Simulation summary

| Crystal | Symmetry | System | lab value | Theory | Cell volume per atom [Å^3/atom] |
|---|---|---|---|---|---|
| tetragonal W2Al | P42/mnm, tetragonal | -0.5% biaxial strain in the (110) plane | - | EAM (force field) | 16 |
| La5YO9 | P3m1 | - | - | GGA-PBEsol | 16 |
| rhombohedral Ti5Al2C3 | R-3m, rhombohedral | -1% uniaxial strain along [1-100] | - | GGA-PBEsol | 13 |
| Hf3MoC4 | R-3m | +1.5% biaxial strain in the (0001) plane | - | PET-MAD-S 1.6 (machine-learned potential) | 12 |
| monoclinic HfWTi2O8 | Pm, monoclinic | -1.5% uniaxial strain along [100] | - | r²SCAN | 11 |
| cotunnite (PbCl2) | Pnma | - | volume 25.91 Å³/atom (diffraction) | AM05 | 26 |
| orthorhombic ordered Mg0.5Zn0.5S0.5Se0.5 | Pmm2, orthorhombic | - | - | PET-OMat-S (machine-learned potential) | 23 |
| Na3As-type sodium antimonide | - | - | volume 29.48 Å³/atom (diffraction) | CHGNet 0.3.0 (machine-learned potential) | 30 |